Calculated properties

- LiMg2GaS4 (I-42m): r²SCAN volume 21.5 Å³ per atom
- Au1 F1 S1 Sr1 (P4/nmm, tetragonal): PET-MAD-S 1.6 (machine-learned potential) volume 19.1 Å³ per atom
- Nb1 Sn1 Ti2 (P4/mmm, tetragonal): r²SCAN volume 18.2 Å³ per atom
- N1 Sb1 (C2/m, monoclinic): rev-vdW-DF2 volume 31.9 Å³ per atom
- Sr4SnS5 (R-3m): PET-MAD-S 1.6 (machine-learned potential) volume 27.2 Å³ per atom
- In2SbSe (P4/mmm): MS-B86bl volume 26.7 Å³ per atom
- Ba2 Bi1 La1 O6 (C2/m, monoclinic), under uniaxial strain of -1.5% in the [010] direction: HSE12 volume 16.7 Å³ per atom
- Ca1 Na1 Sb1 (F-43m, cubic): MS0 volume 33.9 Å³ per atom
- Cu3 P1 Te4 (P-43m, cubic): PET-MAD-S 1.6 (machine-learned potential) volume 25.8 Å³ per atom
- N1 Nb1 Ti1 (P4/nmm, tetragonal): HSE12+SOC volume 12.8 Å³ per atom
- Ge1 Hg1 S1 (P3m1, trigonal): BEEF-vdW volume 30.0 Å³ per atom
- Cs1 F6 Nb1 (R-3m, rhombohedral): PBEsol volume 19.6 Å³ per atom; vs lab value: Cs1 F6 Nb1 (R-3): volume = 18.22 Å³/atom (diffraction)
- CaSnSSe (Pmm2): HSE06 volume 25.7 Å³ per atom
- K2 O5 P2 S1 (Imm2, orthorhombic): PBEsol (remark: doubtful) volume 22.9 Å³ per atom
- tetragonal PbTiO3 (P4mm), -1% biaxial strain in the (110) plane: r²SCAN volume 13.0 Å³ per atom; vs lab value: unstrained PbTiO3 (P4mm): volume = 12.62 Å³/atom (298 K, diffraction)
- Al2 Ga2 N3 P1 (R3m, rhombohedral): LDA volume 12.5 Å³ per atom